When the (0001) facet of Li4Lu5Po6Te4 (P-3m1, #164) is calculated with r2SCAN+rVV10, the surface energy is 0.2 J/m^2. When Ag/Pd(100) (T = 290 K, F = 0.5 ML/s) is calculated with VASP (PBE), the activation barrier for downward interlayer transport is 0.469 eV, the log10 of the island density in cm⁻² is 12.78, the proportion of seed left uncovered after 1 monolayers is 19.7 % and the atoms entering the seed layer via the exchange mechanism is 0.0 %. When TiPdGe (F-43m) is calculated with r2SCAN meta-GGA, the volume is 17 Å^3/atom. Measurements on TiPdGe (P-62m) find a volume of 15.52 Å³/atom (293 K, diffraction). We ran VASP (PBEsol, Makov-Payne) on fourfold F beside Si in HfO2 at Δμ(O) = −3 eV and found that its first-electron thermal trap depth below the CBM is 0.646 eV and its optical trap depth E_opt for the first electron is 2.39 eV. When the (0001) surface of MgHfN2 (R-3m) is calculated with r2SCAN meta-GGA, the r2SCAN molecular adsorption energy of CH4 is -0.14 eV. When CsCuThTe3 (Cmcm, #63) is calculated with r2SCAN meta-GGA, the ΔEf is -1.2 eV per atom. We ran HSE06 hybrid DFT on InHf2SbO8 (C2/c, #15) and found that its computed smallest valence-to-conduction band separation at the same k-point is 5.14 eV. When Zn2InNbO6 (R3) (ion: Mn4+) is calculated with r2SCAN+U, scaled to measurement, the r2SCAN+U ²E → ⁴A₂ transition energy of Mn⁴⁺ is 1.91 eV. We ran r2SCAN meta-GGA on DyRhSi (Pnma, #62) and found that its calculated density is 9.12 g/cm^3, its decomposition energy ΔEd (compound minus competing phases) is -10 meV per atom and its N(EF) is 0.43 per eV per atom. When the (210) facet of BaPtAl (P213, #198) is calculated with r2SCAN meta-GGA, the surface energy is 0.8 J/m^2. When Cd3Br2 (P-3m1, #164) is calculated with DD-RSH-CAM with spin-orbit coupling, the computed difference between the lowest direct and fundamental band gaps (E_dir − Eg) in DD-RSH-CAM is 0.52 eV. When SrLuPt2 (Pm-3m) is calculated with r2SCAN meta-GGA, the computed band gap is 0.0 eV. We ran r2SCAN meta-GGA on the (10-10) facet of Ba2Pt2H (P-6m2, #187) and found that its surface energy is 0.6 J/m^2. We ran r2SCAN meta-GGA on ScCu4Sn (F-43m) and found that its computed band gap is 0.0 eV. When the (110) surface of ZrHg (P4/mmm) is calculated with DFT (PBE), the surface energy is 1.2 J/m^2. We ran r2SCAN+D4 on LaOBr (lanthanum oxide bromide) (P4/nmm, #129) and found that its ΔEf is -3.3 eV per atom. When ZrCuSn (Pnma) is calculated with r2SCAN meta-GGA, the calculated density is 8.12 g/cm^3, the decomposition energy ΔEd (compound minus competing phases) is -28 meV per atom, the E_coh is 4.71 eV per atom and the N(EF) is 0.38 per eV per atom. When Th2ZnP2O2 (P-4m2, #115) is calculated with r2SCAN+rVV10, the volume is 18 Å^3/atom. When LuNiB4 (Cmmm, #65) is calculated with DFT (PBE), the net magnetic moment μ is 0.0 μB per atom. We ran HSE06 hybrid DFT on SbPO4 (antimony orthophosphate) (P21/m, #11) and found that its computed smallest valence-to-conduction band separation at the same k-point is 5.88 eV. We ran r2SCAN+U on a neutral O vacancy in La2CuFeO6 (R-3) (O-rich) and found that its formation energy is 2.6 eV. When YOBr (yttrium oxide bromide) (P4/nmm, #129) is calculated with HSE06+D3, the computed smallest valence-to-conduction band separation at the same k-point is 5.60 eV, the calculated density is 5.33 g/cm^3 and the decomposition energy ΔEd (compound minus competing phases) is -102 meV per atom. We ran DFT (PBE) on CuZnTe2 (P3m1, #156) and found that its calculated density is 5.60 g/cm^3, its E_coh is 2.55 eV per atom and its N(EF) is 0.57 per eV per atom. We ran r2SCAN+rVV10 on the (100) facet of Y3Co2 (Pnnm, #58) and found that its WF is 3.7 eV. When ZnGeP2S6 (P-31c) is calculated with r2SCAN meta-GGA, the net magnetic moment μ is 0.0 μB per atom. When ZrNi2Al5 (I4/mmm, #139) is calculated with r2SCAN meta-GGA, the calculated density is 4.93 g/cm^3, the decomposition energy ΔEd (compound minus competing phases) is 3 meV per atom, the E_coh is 4.74 eV per atom and the N(EF) is 0.29 per eV per atom. When Nb3WC4 (Pm-3m, #221) is calculated with r2SCAN meta-GGA, the calculated density is 9.63 g/cm^3, the decomposition energy ΔEd (compound minus competing phases) is 120 meV per atom, the E_coh is 7.62 eV per atom and the N(EF) is 0.38 per eV per atom. We ran r2SCAN+rVV10 on BaCoN (Cmcm) and found that its calculated density is 5.61 g/cm^3, its E_coh is 4.55 eV per atom and its N(EF) is 0.28 per eV per atom. We ran our DFT code (r2SCAN) on CuAlS2 containing 10^19.6 Be atoms/cm³, grown at 950 °C, anion richness 1 (0 = anion-poor, 1 = anion-rich) and copper share 1 and found that its log₁₀(p/cm⁻³) is 21.16, its compensating charge density (log10 of the value in cm⁻³) is 17.12 and its solute supersaturation Δμ is -0.406 eV. When CsKSi2H6 (R-3m, #166) is calculated with an estimate of the light of Eu²⁺ (r2SCAN+U ΔSCF and a learned potential's force constants for a structure that it relaxed and DFT didn't), the estimated Stokes shift of divalent europium luminescence is 0.52 eV and the estimated FWHM of the Eu²⁺ emission band at 300 K is 302 meV. We ran r2SCAN meta-GGA on the (110) surface of LuNi2Ga (Fm-3m) (no spin) and found that its surface energy is 1.2 J/m^2. We ran r2SCAN meta-GGA on Ca(NH2)2 (calcium diamide) (I-42d, #122) and found that its net magnetic moment μ is 0.0 μB per atom.